compound  symmetry  system  functional  remark  result  experiment
tolbachite (CuCl$_{2}$)  C2/m  -  HSEsol  in its own antiferromagnetic order  total magnetic moment per atom 0.00 Bohr magnetons per atom  -
orthorhombic LaInO3  Pnma  -  LDA  -  average volume per atom 13.5 Å3/atom  volume 13.97 Å³/atom (295 K, diffraction)
orthorhombic BaI2  Pnma  -  HSE06  -  calculated band-gap energy 4.42 eV  -
hexagonal P4O10  R3c  -  AM05  -  length of lattice vector a 11.696 Å; lattice constant c 14.313 Å  a = 10.31, c = 13.3 Å (M-P2O5 (molecular lattice, P4O10 molecules), single crystal, X-ray diffraction)
dolerophanite (Cu$_{2}$O(SO$_{4}$))  -  -  PBE  -  length of lattice vector a 9.529 Å; lattice parameter b 6.433 Å; lattice constant c 7.944 Å; β 123.98 °  a = 9.37, b = 6.319, c = 7.639 Å (on the paper's own axes)
Tl$_{4}$Ta$_{2}$S$_{11}$  P$\bar{1}$  geometry: r2SCAN-rVV10  DD-r²SCANH with spin-orbit coupling  -  calculated smallest direct gap 2.42 eV  -
CdSb  Pbca  -  vdW-DF-cx  -  average volume per atom 28.6 Å3/atom  volume 28.46 Å³/atom (diffraction)
C15 NbCo2  Fd-3m  -  BEEF-vdW  -  length of lattice vector a 6.757 Å  a = 6.769 Å (C15, powder, XRD Rietveld)
RbCuZrS$_{3}$  Cmcm  -  RPBE  -  E$_{f}$ -1.22 eV atom⁻¹  -
Heusler Pd$_{2}$HfAl  -  -  PET-OMATPES (a learned potential that was trained on r²SCAN), at its own relaxed structure and not DFT's  -  E$_{f}$ -0.85 eV atom⁻¹  -
rock-salt RbBr  -  -  B3LYP  -  θ$_{Debye}$ 135 K  Debye temperature 131 K (calorimetric, low-temperature limit)
γ-TiAl  -  -  AM05  -  total magnetic moment per atom 0.00 Bohr magnetons per atom  -
TlHgCl3  Pnma  on the r2SCAN+rVV10 structure  mTASK  -  calculated band-gap energy 3.62 eV  band gap 2.74 eV (single crystal, 292 K, optical absorption edge)
CaZn2P2  P-3m1  -  PBE  -  length of lattice vector a 4.042 Å; lattice constant c 6.838 Å  a = 4.038, c = 6.836 Å (CaAl2Si2 type, X-ray diffraction)
NaVSi$_{2}$O$_{6}$ pyroxene  -  -  BLYP  -  bulk elastic modulus 110 GPa  bulk modulus 114.7 GPa (single crystal, single-crystal XRD in diamond-anvil cell to 11 GPa)
MnAl2O4 spinel  Fd-3m  -  revPBE+D3  D3 may have made this false  aggregate shear modulus 73.1 GPa; orientation-averaged Young's modulus 194 GPa; isotropic Poisson's ratio 0.326; c$_{11}$ 257 GPa; c$_{12}$ 151 GPa; c$_{13}$ 151 GPa  shear modulus 88.7 GPa (single crystal, Brillouin scattering), C11 271.3 GPa (single crystal, Brillouin scattering), C12 164.8 GPa (single crystal, Brillouin scattering)
ZnAs  Pbca  -  PBE  -  E$_{f}$ -0.13 eV atom⁻¹  -
Ca$_{3}$Ga$_{3}$TaSi$_{2}$O$_{14}$  P321  -  vdW-DF-cx  -  average volume per atom 12.3 Å3/atom  volume 12.34 Å³/atom (293 K, diffraction)
Cs$_{2}$Hg$_{6}$S$_{7}$  P4$_{2}$nm  -  vdW-DF3-opt2  -  average volume per atom 27.6 Å3/atom  volume 27.62 Å³/atom (215 K, diffraction)
Na$_{3}$WO$_{4}$Cl  P4/nmm  -  vdW-DF-cx  -  E$_{f}$ -2.15 eV atom⁻¹  -
ferroelectric LiNbO$_{3}$  -  -  revPBE+D3  -  static k value 35.0  static permittivity 28 (single crystal, along polar axis)
cubic perovskite KMgF$_{3}$  -  -  LAK  -  c$_{33}$ 166 GPa; c$_{44}$ 52.8 GPa; c$_{66}$ 52.8 GPa  C44 49.83 GPa
fcc Cu  -  -  PET-OMat, Reuss's bound at 300 K, on a structure that the potential relaxed and DFT didn't  -  bulk elastic modulus 132 GPa  bulk modulus 140 GPa (cold-drawn)
KBO$_{2}$  R$\bar{3}$c  -  rVV10  -  length of lattice vector a 12.790 Å; lattice constant c 7.155 Å  a = 12.79, c = 7.33 Å
Mn7SiO12  I41/acd  -  HSE06  -  calculated band-gap energy 1.82 eV  -
SmAlO$_{3}$ perovskite  -  -  rev-vdW-DF2  -  c$_{33}$ 380 GPa; c$_{44}$ 141 GPa; c$_{66}$ 143 GPa  -
lacunar spinel AlV$_{4}$S$_{8}$  F$\bar{4}$3m  -  RPBE  -  average volume per atom 18.3 Å3/atom  -
Ca$_{4}$GdO(BO$_{3}$)$_{3}$  Cm  -  r²SCAN+rVV10  -  length of lattice vector a 8.050 Å; lattice parameter b 15.942 Å; lattice constant c 3.539 Å; β 101.26 °  a = 8.105, b = 16.032, c = 3.56 Å (295 K, powder XRD, on the paper's own axes)
CoPS$_{3}$  C2/m  -  vdW-DF-cx  -  total magnetic moment per atom 0.00 Bohr magnetons per atom  -
zinc-blende AlAs  F$\bar{4}$3m  -  optB88-vdW  -  length of lattice vector a 5.712 Å  a = 5.662 Å
otavite (CdCO3)  R-3c  -  B3LYP  -  calculated smallest direct gap 5.71 eV  -
KBH$_{4}$  P4$_{2}$/nmc  -  LAK  -  length of lattice vector a 4.635 Å; lattice constant c 6.495 Å  a = 4.7, c = 6.598 Å (10 K, X-ray powder diffraction)